## Li3In (Fm-3m), on the lattice of Li3Cd
DFT-LDA results
C44: 36.67 GPa
VRH Poisson's ratio: 0.251

## Fe₂Ni (No. 164), -1.2% biaxial strain parallel to (0001)
GGA-PBE results
average volume per atom: 11.3 Å^3/atom

## Pb₇SSe₃Te₃ (No. 8), sheared by +1.5% between the [100] and [010] axes
PET-OMAD-S (machine-learned potential) results
remark: doubtful: the cells may differ in a second way, such as a distortion that only some of them made, so their differences needn't come from the stated change
energy difference ΔE with respect to the unstrained lattice: -0.843 meV/atom
tangential stress: 0.132 GPa

## InGaP₂ (No. 156), sheared by +3.6% between the [11̄00] and [112̄0] axes
GFN1-xTB (tight binding) results
energy difference ΔE with respect to the unstrained lattice: 3.198 meV/atom
tangential stress: 1.198 GPa

## ZrTi₃Si₄ (No. 6), sheared by +3.6% between the [100] and [010] axes
GGA-PBE results
average DOS within approximately ±0.2 eV of the Fermi level: 0.323 states/eV per atom
energy difference ΔE with respect to the unstrained lattice: 5.520 meV/atom
tangential stress: 3.110 GPa

## omega-Ta (No. 191)
GGA-PBEsol results
ρ: 16.69 g/cc
average nearest-neighbor distance: 2.699 Å
a-axis length: 4.808 Å
cell length c: 2.699 Å
closest interatomic contact involving tantalum: 2.699 Å
observed: Ta (Im-3m): density 16.6 g/cm³ (bulk)

## AgInW₂O₈ (No. 3)
GGA-PBEsol results
remark: doubtful
effective mass of electrons: 2.49 m₀

## LiMgP (P4/nmm)
BLYP results
remark: doubtful: the cell is unstable against strain in DFT
C11: 88.56 GPa
C12: 0.34 GPa
C13: 18.06 GPa
C33: 75.46 GPa
C44: -40.04 GPa

## Ba3GeO5 (I4/mcm)
DFT-LDA results
remark: doubtful
a-axis length: 7.136 Å

## Hf₃MoC₄ (No. 221)
MACE-MPA-0 (machine-learned potential) results
remark: without LO-TO splitting
highest optical phonon frequency at Γ: 599 cm⁻¹

## Si₃C (No. 160), [0001] axis strained uniaxially by -1%
Tersoff (force field) results
lowest optical phonon frequency at Γ (imaginary shown as negative): 232.3 cm⁻¹

## TiF₂ (No. 225)
PET-OMat-S (machine-learned potential) results
average volume per atom: 11.7 Å^3/atom
observed: volume 11.42 Å³/atom (diffraction)